Simulation summary

compound; space group; case; observed; theory; result
BaZn(CO3)F2; P63/m; -; -; Boltzmann equation in r2SCAN; "ratio of coherence conductivity κc to total lattice thermal conductivity κL at 300 K (BTE with the r2SCAN functional) 15.00 %; ratio of κL in the most conductive direction to that in the least conductive at 300 K (Boltzmann transport, r²SCAN) 1.09; lattice contribution to the thermal conductivity along the least conducting axis at 300 K, calculated by solving the BTE with the r²SCAN functional 1.82 W m⁻¹ K⁻¹; mean relative phonon linewidth at 300 K (BTE, r2SCAN) 4.20 %; Tr(κL)/3 (r2SCAN, T = 300 K) 1.87 W m⁻¹ K⁻¹"
ZnS; F-43m; temperature: 300; thermal conductivity = 27 W/(m K) (cubic, single crystal, undoped); Boltzmann equation in PET-MAD, on a structure that the potential relaxed and DFT didn't; "directionally averaged lattice contribution to the thermal conductivity at 300 K (MLFF + BTE) 43.45 W m⁻¹ K⁻¹; BTE-calculated κ_latt in the direction of easiest heat flow at 300 K (ML interatomic potential) 43.45 W m⁻¹ K⁻¹; smallest eigenvalue of κ_lat (ML potential, phonon BTE, T = 300 K) 43.45 W m⁻¹ K⁻¹; lattice thermal conductivity anisotropy ratio κ_max/κ_min at 300 K (BTE, machine-learned potential) 1.00; mean phonon thermal conductivity κph at 300 K for isotopically pure material (Boltzmann transport, machine-learned force field) 49.45 W m⁻¹ K⁻¹; avg. phonon linewidth/frequency (300 K, BTE, ML potential) 1.84 %"
monoclinic Sr2GdRuO6; P21/c, no. 14; (11-1) surface; -; r2SCAN; surface energy σ 1.15 J m-2
Sr2FeSbO6; P21/c; -; -; r2SCAN+U; "largest site-resolved magnetic moment 4.01 μB; saturation magnetic polarisation Js 0.00 T; lowest energy among non-FM spin configurations, referenced to FM -42 meV per magnetic atom"
orthorhombic La2Ni2Si; Immm, no. 71; -; -; r2SCAN+rVV10; ΔHf -0.54 eV per atom
monoclinic HgTeSe2; C2/m, no. 12; -; -; HSE06+D3; net magnetization 0.00 μB/atom
Na2Pb(BO3)2; R-3; -; -; r2SCAN; bulk modulus 83 GPa
tetragonal Ba2OTe; P4/nmm, no. 129; -; band gap = 2.93 eV (single crystal, optical absorption edge); r2SCAN; calculated energy band gap 2.20 eV
triclinic Au2SiF8; P-1, no. 2; (01-1) surface; -; r2SCAN+rVV10; VBM depth below vacuum 9.01 eV
tetragonal ordered CdTe0.25S0.75; I-42m, no. 121; wavelength: 608, thickness: 2500, diameter: 30, bias: 5, gap: HSE06, bands: semilocal; -; a photodiode's simulation (drift-diffusion, with HSE06's gap and AMSET on r2SCAN's bands); "photodiode f_3dB 10.46 GHz; photodiode quantum efficiency (QE) at 608 nm 100 %; bandwidth × quantum efficiency 10.46 GHz; saturation current density J_sat 750.8 A/cm²"
Pt3Ge2; Cmcm; (110) surface; -; r2SCAN; work function φ 4.80 eV
chalcopyrite lithium aluminum ditelluride; -; -; -; r2SCAN+rVV10; "D_calc 4.05 g/cc; energy relative to the most stable decomposition products -56 meV per atom; cohesive energy 3.42 eV per atom"